Na3Ga3WO6(AsO4)2 (P321) by r2SCAN => cell volume per atom 12.8 Å^3/atom
LiVO2(OH)2 (C2/c) by r2SCAN+rVV10 => cell volume per atom 8.8 Å^3/atom
Ca7AgZn8O16 (Pmn21) by r2SCANh => cell volume per atom 11.8 Å^3/atom
SnNbS2 (R-3m) by r2SCAN+rVV10 => cell volume per atom 21.3 Å^3/atom; vs expt.: SnNbS2 (P63/mmc): volume 20.78 Å³/atom (diffraction)
Cr2Mn2SiB4 (Immm) by r2SCAN => cell volume per atom 8.6 Å^3/atom
RbYSn2O6 (P21/c) by r2SCAN+rVV10 => cell volume per atom 13.9 Å^3/atom
CsScAu2Sb2 (P63/mmc) by r2SCAN => cell volume per atom 29.2 Å^3/atom
GaAl3O6 (R3) by r2SCAN+rVV10 => cell volume per atom 8.7 Å^3/atom
Y8HfN8F2 (C2/m) by r2SCAN+rVV10 => cell volume per atom 14.0 Å^3/atom
Ti8C7 (P-3m1) by r2SCAN => cell volume per atom 10.8 Å^3/atom
KTi5TaSi10As2 (Imm2) by r2SCAN => cell volume per atom 16.1 Å^3/atom
CaMg4O5 (C2/m) by r2SCAN => cell volume per atom 10.2 Å^3/atom
LiIr2Ge (Fm-3m) by r2SCAN => cell volume per atom 12.8 Å^3/atom
AgI (F-43m) by r2SCAN+rVV10 => cell volume per atom 34.6 Å^3/atom; vs expt.: volume 34.31 Å³/atom (diffraction)
Ca3Mg21Mn4O32 (Cmmm) by r2SCAN+U => cell volume per atom 10.3 Å^3/atom
Cu2Au3 (P4132) by r2SCAN => cell volume per atom 15.2 Å^3/atom
AgTa3V2O13 (R-3c) by r2SCAN => cell volume per atom 12.4 Å^3/atom
Al2BiSb (Pmc21) by r2SCAN => cell volume per atom 30.8 Å^3/atom
LiMg10O9(OH)F2 (R-3m) by r2SCAN+rVV10 => cell volume per atom 9.2 Å^3/atom
TlBO3 (R-3c) by r2SCAN+rVV10 => cell volume per atom 11.4 Å^3/atom
NbIn (P4/nmm) by r2SCAN+rVV10 => cell volume per atom 21.6 Å^3/atom
Na3Ba2Th3F18 (Im-3m) by r2SCAN+rVV10 => cell volume per atom 14.9 Å^3/atom
GeTa2O6 (Cc) by r2SCAN+rVV10 => cell volume per atom 12.7 Å^3/atom
LiBiO3 (Pnna) by r2SCAN+rVV10 => cell volume per atom 12.0 Å^3/atom
Y6AgAu2Al3O15 (P-62m) by r2SCAN => cell volume per atom 13.8 Å^3/atom
Rb4KCuO3 (Immm) by r2SCAN => cell volume per atom 24.1 Å^3/atom
K7BaSbTe3 (Immm) by r2SCAN+rVV10 => cell volume per atom 45.4 Å^3/atom
BaMnO2 (P3121) by r2SCAN+U => cell volume per atom 17.5 Å^3/atom
MgSnS2 (R-3m) by HSE06+D3 => cell volume per atom 20.3 Å^3/atom
NaSr4SnSe3S (Pmmn) by r2SCAN => cell volume per atom 30.3 Å^3/atom
Ti2SnMo(PO4)6 (R3) by r2SCAN+U+rVV10 => cell volume per atom 13.4 Å^3/atom
Ca3Cd2Ga9 (Immm) by r2SCAN => cell volume per atom 20.4 Å^3/atom